Computed values

| crystal | symmetry | experiment | functional | static dielectric constant κ |
|---|---|---|---|---|
| calcium molybdenum oxide Ca2MoO4 | Pbca, orthorhombic | - | HSE | 16 |
| In2GeTe6 | C2/c, monoclinic | - | r2SCAN+rVV10 | 32 |
| yttrium indium oxide YInO3 | P63cm, hexagonal | static permittivity = 10 (295 K, impedance spectroscopy) | r²SCAN | 13 |
| Cu2MgSiSe2S2 | C2, monoclinic | - | r²SCAN | 9 |